{"formula": "2H-Si0.5Ge0.5", "xc": "GFN1-xTB (tight binding)", "θ_D^el [K]": 376.8}
{"formula": "Co2Ni3Cu2", "sg": "#8", "case": "+1.6% axial strain in the [001] direction", "xc": "GGA-PBEsol", "lattice constant a [Å]": 8.166, "unit cell dimension b [Å]": 2.445, "c-axis length [Å]": 7.546, "density [g cm⁻³]": 9.338, "nearest-neighbor distance averaged over all atoms [Å]": 2.433, "smallest first-neighbour distance of copper [Å]": 2.440}
{"formula": "MoN", "sg": "P63/mmc", "xc": "GGA-PBE", "lattice constant a [Å]": 2.861, "c-axis length [Å]": 11.40, "density [g cm⁻³]": 9.033, "nearest-neighbor distance averaged over all atoms [Å]": 2.167, "experimental value": "MoN (hexagonal): density = 9.18 g/cm³ (theoretical density)"}
{"formula": "hexagonal cadmium(II) selenide", "xc": "LAK", "elastic tensor component C33 [GPa]": 62.36, "elastic tensor component C44 [GPa]": 13.80, "ν_H": 0.363, "longitudinal acoustic velocity (polycrystalline average) [km s⁻¹]": 3.628, "polycrystalline transverse sound velocity [km s⁻¹]": 1.681, "θ_D^el [K]": 180.4, "experimental value": "C33 = 84.5 GPa (at room temperature, on a single crystal), C44 = 13.17 GPa (hexagonal), Poisson's ratio = 0.37, longitudinal speed of sound = 3.86 km/s (single crystal, 300 K, piezoelectrically active mode), transverse speed of sound = 1.54 km/s (single crystal, 300 K, piezoelectrically active shear mode), Debye temperature = 181 K"}
{"formula": "Fe4CoPd", "sg": "#6", "case": "constrained to the Fe4CoNi lattice", "xc": "DFT-LDA", "magnetic moment [μ_B/atom]": 1.9}
{"formula": "ordered Cd0.25Zn0.75Te", "sg": "#8", "case": "at 12 gigapascals", "xc": "GGA-PBE", "electron band mass [m_e]": 0.23}
{"formula": "HgGeCl6", "case": "two-dimensional (2D) nanosheet", "xc": "r2SCAN+rVV10", "E_vac − E_CBM [eV]": 4.9}
{"formula": "Re3Fe3Ni2", "sg": "Amm2", "case": "on the lattice of Re3Fe3Pt2", "xc": "GGA-PBEsol", "remark": "doubtful", "magnetic moment [μ_B/atom]": 0.6}
{"formula": "Zr5SnN6", "sg": "#12", "xc": "GGA-PBEsol", "volume per atom [A^3/atom]": 12}
{"formula": "TiTaAg2", "sg": "#123", "xc": "PET-OMat-S (machine-learned potential)", "volume per atom [A^3/atom]": 17}
{"formula": "rock-salt lead monosulfide", "case": "(001) in-plane biaxial strain of +1.5%", "xc": "r²SCAN", "strain energy [meV atom⁻¹]": 5.210, "average in-plane normal stress (+ tensile, − compressive) [GPa]": 2.077}
{"formula": "W2TeO9", "sg": "Cmmm", "xc": "r²SCAN", "volume per atom [A^3/atom]": 15}